Simulation summary

crystal & symmetry & system & theory & result & experiment \\
\hline
Zr2Ti2CrN5 & Immm & +1.5% uniaxial strain along [100] & DFT-PBEsol & lattice constant a 3.124 Å; lattice constant b 4.357 Å; lattice constant c 15.27 Å; density 6.393 g/cm³; mean distance to the nearest neighbour 2.141 Å; shortest distance from Cr to its first shell of neighbours 2.159 Å & - \\
FeRbSiO4 & Pna21 & - & PBE+U & lattice constant a 9.013 Å; lattice constant b 9.566 Å; lattice constant c 5.523 Å & - \\
ZnGeO2 & C2/m & - & rev-vdW-DF2 & lattice constant a 4.426 Å; lattice constant b 4.264 Å; lattice constant c 10.18 Å; density 5.878 g/cm³; mean distance to the nearest neighbour 2.045 Å; β of the conventional cell 91.40 ° & - \\
Ni3CoK4F12 & Im-3m & - & PBE+U & lattice constant a 8.157 Å & - \\
ordered Sc0.8In0.2N & R-3m & - & DFT-r2SCAN & lattice constant a 3.219 Å; lattice constant c 39.15 Å; density 5.170 g/cm³; mean distance to the nearest neighbour 2.261 Å & - \\
PbBaO2S & P4/mmm & under 1.5 GPa pressure & DFT-PBE & lattice constant a 4.403 Å; lattice constant c 5.183 Å; density 6.752 g/cm³; mean distance to the nearest neighbour 2.462 Å; shortest distance from Pb to its first shell of neighbours 2.202 Å; longest distance from Pb to its first shell of neighbours 2.202 Å & - \\
Mg4GeSiO8 & P3m1 & - & DFT-PBEsol & lattice constant a 5.968 Å; lattice constant c 4.871 Å; density 3.602 g/cm³; mean distance to the nearest neighbour 1.808 Å & - \\
CaSrO4 & I422 & - & DFT-PBEsol & lattice constant a 4.851 Å; lattice constant c 6.307 Å; density 4.290 g/cm³; mean distance to the nearest neighbour 1.832 Å; shortest distance from O to its first shell of neighbours 1.486 Å; longest distance from O to its first shell of neighbours 1.486 Å & - \\
β-Ag2Te & P21/c & +0.8% biaxial strain in the (010) plane & DFT-r2SCAN & lattice constant a 8.059 Å; lattice constant b 4.459 Å; lattice constant c 9.125 Å; density 8.189 g/cm³; mean distance to the nearest neighbour 2.882 Å; shortest distance from Te to its first shell of neighbours 2.886 Å & Ag2Te (monoclinic beta phase, P21/c): a = 8.162, b = 4.467, c = 8.973 Å (P21/c setting, on the paper's own axes); unstrained Ag2Te (hessite, P21/c): density = 8.4 g/cm³ \\
WC-type niobium(III) nitride & - & - & DFT-PBE & lattice constant a 2.960 Å; lattice constant c 2.881 Å; density 8.123 g/cm³; mean distance to the nearest neighbour 2.235 Å; shortest distance from Nb to its first shell of neighbours 2.235 Å; longest distance from Nb to its first shell of neighbours 2.235 Å & a = 2.95 Å (WC type, Nb-rich limit of homogeneity range); NbN (phase not stated): density = 8470 kg/m³ \\
Zn5Mg2O7 & R3m & - & DFT-r2SCAN & lattice constant a 3.226 Å; lattice constant c 55.24 Å; density 4.878 g/cm³; mean distance to the nearest neighbour 1.972 Å; shortest distance from O to its first shell of neighbours 1.963 Å; longest distance from O to its first shell of neighbours 1.982 Å & - \\
CoY2Sb2 & P63/mmc & - & DFT-PBE & lattice constant a 4.442 Å; lattice constant c 14.20 Å & - \\
TiHfLaKO6 & Pmm2 & - & DFT-PBEsol & lattice constant a 3.987 Å; lattice constant b 15.94 Å; lattice constant c 4.032 Å; density 6.486 g/cm³; mean distance to the nearest neighbour 2.097 Å; shortest distance from O to its first shell of neighbours 1.848 Å & - \\
ZnLiB2 & P-6m2 & - & DFT-PBE & lattice constant a 3.872 Å; lattice constant c 3.216 Å; density 3.735 g/cm³; mean distance to the nearest neighbour 1.922 Å; shortest distance from Zn to its first shell of neighbours 2.236 Å; longest distance from Zn to its first shell of neighbours 2.236 Å & - \\
Al6TaTi & Cmmm & biaxially strained by -3% in the (001) plane & DFT (LDA) & lattice constant a 5.194 Å; lattice constant b 8.233 Å; lattice constant c 5.402 Å; density 5.617 g/cm³; mean distance to the nearest neighbour 2.597 Å; shortest distance from Ta to its first shell of neighbours 2.597 Å & - \\
NiPd2CrB2 & C222 & - & DFT-PBE & lattice constant a 5.256 Å; lattice constant b 8.657 Å; lattice constant c 9.312 Å & - \\
BaSrHfTiO6 & P4/nmm & -2.25% biaxial strain in the (001) plane & DFT-PBEsol & lattice constant a 5.601 Å; lattice constant c 8.139 Å; density 7.117 g/cm³; mean distance to the nearest neighbour 2.133 Å; shortest distance from Ba to its first shell of neighbours 2.801 Å; longest distance from Ba to its first shell of neighbours 2.878 Å & - \\
Mn2LuCsO6 & P-6m2 & under 6 GPa pressure & DFT-PBE & lattice constant a 5.456 Å; lattice constant c 4.775 Å; density 6.931 g/cm³; mean distance to the nearest neighbour 2.066 Å; shortest distance from O to its first shell of neighbours 1.893 Å; longest distance from O to its first shell of neighbours 1.913 Å & - \\
PdCo2RuSi8 & Pmmm & under 12 GPa pressure & DFT-PBEsol & lattice constant a 3.685 Å; lattice constant b 5.743 Å; lattice constant c 7.350 Å; density 5.872 g/cm³; mean distance to the nearest neighbour 2.276 Å & - \\
Cd3Se2Te & Cmc21 & biaxially strained by +1% in the (010) plane & DFT-PBEsol & lattice constant a 4.445 Å; lattice constant b 23.09 Å; lattice constant c 7.125 Å; density 5.657 g/cm³; mean distance to the nearest neighbour 2.675 Å; shortest distance from Cd to its first shell of neighbours 2.646 Å & - \\
Al2TaTi & Cmmm & - & DFT-PBEsol & lattice constant a 5.596 Å; lattice constant b 8.155 Å; lattice constant c 2.813 Å; density 7.316 g/cm³; mean distance to the nearest neighbour 2.798 Å & - \\
FeRuBi2O6 & R3 & biaxially strained by -3% in the (0001) plane & DFT-PBE & lattice constant a 5.495 Å; lattice constant c 14.52 Å; density 8.801 g/cm³; mean distance to the nearest neighbour 2.068 Å; shortest distance from Fe to its first shell of neighbours 1.963 Å; longest distance from Fe to its first shell of neighbours 2.170 Å & - \\
Au2CuIn & P4/mmm & +1% biaxial strain in the (001) plane & DFT-PBE & lattice constant a 4.262 Å; lattice constant c 3.875 Å; density 13.50 g/cm³; mean distance to the nearest neighbour 2.880 Å; shortest distance from Cu to its first shell of neighbours 2.880 Å; longest distance from Cu to its first shell of neighbours 3.014 Å & - \\
TiZr3Hf2N6 & P3m1 & biaxially strained by -1.2% in the (0001) plane & DFT-PBEsol & lattice constant a 3.131 Å; lattice constant c 15.69 Å; density 9.508 g/cm³; mean distance to the nearest neighbour 2.213 Å; shortest distance from Hf to its first shell of neighbours 2.210 Å; longest distance from Hf to its first shell of neighbours 2.215 Å & - \\
HgCdSSe & P3m1 & -1.6% strain applied along the [0001] axis & DFT-PBEsol & lattice constant a 4.260 Å; lattice constant c 6.801 Å; density 6.589 g/cm³; mean distance to the nearest neighbour 2.558 Å; shortest distance from Cd to its first shell of neighbours 2.525 Å; longest distance from Cd to its first shell of neighbours 2.613 Å & - \\
Ti3TaSi2Ge2 & Pmmm & - & DFT-PBE & lattice constant a 3.653 Å; lattice constant b 4.579 Å; lattice constant c 7.536 Å; density 6.928 g/cm³; mean distance to the nearest neighbour 2.616 Å & - \\
Ni2Fe & I4/mmm & - & DFT-PBEsol & lattice constant a 2.472 Å; lattice constant c 10.44 Å; density 9.020 g/cm³; mean distance to the nearest neighbour 2.463 Å & Ni2Fe (awaruite, Pm-3m): density = 8.1 g/cm³ (natural mineral, specific gravity, minor Co, S and SiO2) \\
SnPbSSe & P-6m2 & under 0.5 GPa pressure & r2SCAN+rVV10 & lattice constant a 3.835 Å; lattice constant c 21.57 Å; density 5.282 g/cm³; mean distance to the nearest neighbour 2.684 Å; shortest distance from Sn to its first shell of neighbours 2.710 Å; longest distance from Sn to its first shell of neighbours 2.710 Å & - \\
MgZn4O5 & I-4 & +2% biaxial strain in the (001) plane & DFT-PBEsol & lattice constant a 7.352 Å; lattice constant c 4.414 Å; density 5.092 g/cm³; mean distance to the nearest neighbour 1.976 Å; shortest distance from Zn to its first shell of neighbours 1.978 Å; longest distance from Zn to its first shell of neighbours 1.985 Å & - \\
ilmenite sodium metaantimonate & - & biaxially strained by +1% in the (0001) plane & DFT-PBEsol & lattice constant a 5.388 Å; lattice constant c 15.93 Å; density 4.796 g/cm³; mean distance to the nearest neighbour 2.072 Å; shortest distance from Sb to its first shell of neighbours 2.007 Å; longest distance from Sb to its first shell of neighbours 2.036 Å & unstrained NaSbO3 (R-3): a = 5.301, c = 15.932 Å (X-ray diffraction), density = 4.8 g/cm³ (powder, commercial grade, about 95% pure) \\
Cs2NaYCl6 (dicesium sodium yttrium hexachloride) & I4/mmm & - & DFT-r2SCAN & lattice constant a 7.583 Å; lattice constant c 10.73 Å; density 3.178 g/cm³; mean distance to the nearest neighbour 2.871 Å & - \\
Ni3Pd3CoMn & P4mm & +1% strain applied along the [001] axis & DFT-PBE & lattice constant a 3.741 Å; lattice constant c 7.456 Å; density 9.693 g/cm³; mean distance to the nearest neighbour 2.572 Å; shortest distance from Ni to its first shell of neighbours 2.536 Å; longest distance from Ni to its first shell of neighbours 2.691 Å & - \\